Calculated properties

According to PBE+D3(BJ), w-BN (P63mc) has an average volume per atom of 6 Å³ per atom. When BN (F-43m) is measured, the volume is 5.91 Å³/atom (diffraction).
According to HSE06, a sheet of CrPSe4 (+3% biaxial strain in its plane) has a largest local spin magnetic moment μ_spin of 3.161 μ_B.